Simulation summary

AlSb, +1.5% (110) biaxial strain | r²SCAN (remark: without LO-TO splitting) | highest optical phonon frequency at Γ: 309 cm^-1 [measured: unstrained AlSb (F-43m): highest zone-centre phonon 319 cm⁻¹ (infrared reststrahlen reflectivity)]
TiVN in P4/nmm | HSE | density of states within about 0.2 eV of the Fermi energy: 0.316 states/eV per atom
ordered Hf₀.₅Ti₀.₅SSe in P3̄m1 | optB88-vdW | density of states within about 0.4 eV of the Fermi energy: 0.334 states/eV per atom
ordered In₀.₅GaAl₀.₅O₃ in P1 | LDA (remark: doubtful) | hole effective mass (harmonic mean over directions): 2.371 m_0
Cr4Ru in I4/m, +2% biaxial strain in the (001) plane | HSE | calculated band-gap energy: 0.00 eV
high-pressure clinoenstatite (MgSiO3) in C2/c, at 8 GPa | PET-MAD-S 1.6 (machine-learned potential) | frequency of the lowest Γ-point optical mode (negative values denote imaginary frequencies): 172.9 cm^-1
Mo₄TiNb in Cmmm | PBEsol+DMFT | maximum long-time d-shell magnetic moment in the paramagnetic phase: 0.099 Bohr magnetons | largest unscreened (instantaneous) d-shell local moment: 1.752 Bohr magnetons | effective mass enhancement: 1.104
ScBaSiF in P4/nmm, +1.5% (100) biaxial strain | HISS (remark: doubtful: the k-points may have missed a band edge, or a crossing of bands) | calculated band-gap energy: 1.53 eV
CdZr₃C in Pm3̄m | HSE03 | average volume per atom: 18.9 Å³ per atom
Rh₃Y₂LaC₆ in C2 | rev-vdW-DF2 | density of states within about 0.4 eV of the Fermi energy: 0.212 states/eV per atom
HgCPN in P2₁/m | LDA | hole effective mass (harmonic mean over directions): 0.811 m_0
Ca₂SbH in P4/nmm | GGA-PBEsol | compression modulus: 45 GPa
ordered CaAs₀.₂₅P₂.₇₅ in P1 | PET-OMat-S (machine-learned potential) | average volume per atom: 22.7 Å³ per atom
SnZn₂CdSr in Imm2 | r²SCAN | formation enthalpy: -0.30 eV atom⁻¹
Zr2SSe2Te in Pm | r²SCAN+D3(BJ) | distance from selenium to the closest atom in its first coordination shell: 2.671 angstrom | first-shell Se bond distance (max.): 2.711 angstrom
Sc₂SeTe₂ in R3̄m | LDA (remark: doubtful: the gap is so narrow that the bands may be crossed or inverted) | calculated band-gap energy: 0.10 eV
CaCsSCl in R3m | LDA | formation enthalpy: -2.10 eV atom⁻¹
VLu₂AsO₈ in I4̄m2 | r²SCAN | ρ_calc: 6.598 g/cm^3 | average nearest-neighbor distance: 1.788 angstrom | a-axis lattice constant: 6.987 angstrom | c lattice constant: 6.226 angstrom | mean separation ⟨d⟩ between lutetium and its 8 closest neighbors: 2.320 angstrom
ordered Sc₂In₀.₅Al₀.₅ in P6̄m2, [0001]–[11̄00] shear strain: +3% | r²SCAN | density of states within about 0.2 eV of the Fermi energy: 1.259 states/eV per atom | E_strain: 3.085 meV per atom | τ: 1.489 GPa
Cu₃MgB in Amm2 | HSE | calculated band-gap energy: 0.00 eV
ordered CdS₀.₂₅Se₀.₅Te₀.₂₅ in P4̄m2 | Stillinger-Weber (force field) | modulus of rigidity (Hill average): 28.46 GPa | VRH Young's modulus: 72.02 GPa | stiffness matrix element C11: 87.60 GPa | stiffness matrix element C12: 26.91 GPa | stiffness matrix element C13: 36.81 GPa | stiffness matrix element C33: 84.23 GPa
SnHf₂S₄Se₂ in P3̄m1, [0001]–[11̄00] shear strain: +5.4% | HSE06+D3 | calculated Eg^dir: 1.741 eV | E_strain: 0.848 meV per atom | τ: 0.183 GPa
ordered Cd₀.₈Mg₀.₂S₀.₈Se₀.₂ in R3m, biaxially strained by +2.4% in the (112̄0) plane, cell otherwise fixed | DSH | calculated Eg^dir: 2.180 eV
wurtzite BeO in P6₃mc, +0.75% (112̄0) biaxial strain | LDA | average volume per atom: 6.8 Å³ per atom [measured: unstrained BeO (P63mc): volume 6.90 Å³/atom (diffraction)]
Ni₂ZrP₂ in I4/mmm, +0.5% (100) biaxial strain | r²SCAN | average volume per atom: 13.0 Å³ per atom
Ag₂POF₅ in Imm2 | SG4 | effective mass of electrons: 0.58 m_0
Al₄Se₃SCl₄ in P1 | rMS-RPBEl (remark: doubtful) | effective mass of electrons: 0.46 m_0
CdCsP in P6₃/mmc | PET-OMat-S (machine-learned potential) | modulus of rigidity (Hill average): 17.87 GPa | VRH Young's modulus: 43.14 GPa | stiffness matrix element C11: 68.66 GPa | stiffness matrix element C12: 19.26 GPa | stiffness matrix element C13: 5.71 GPa | stiffness matrix element C33: 36.92 GPa
SrPdPt2O6 in Cmmm | SOGGA | average volume per atom: 12.1 Å³ per atom
CuCoMo₆ in Pm3̄ | HISS | density of states within about 0.2 eV of the Fermi energy: 0.591 states/eV per atom | DOS spin polarization near EF: 5.54 %
ordered NaBeAs₀.₂₅P₀.₇₅ in I4mm | r²SCAN+D4 | average volume per atom: 15.9 Å³ per atom
Bi₂HgF₈ in C2/m | GGA-PBEsol | one-third of the trace of the high-frequency dielectric tensor: 3.420 | long-wavelength refractive index n∞ averaged over polarisation directions: 1.849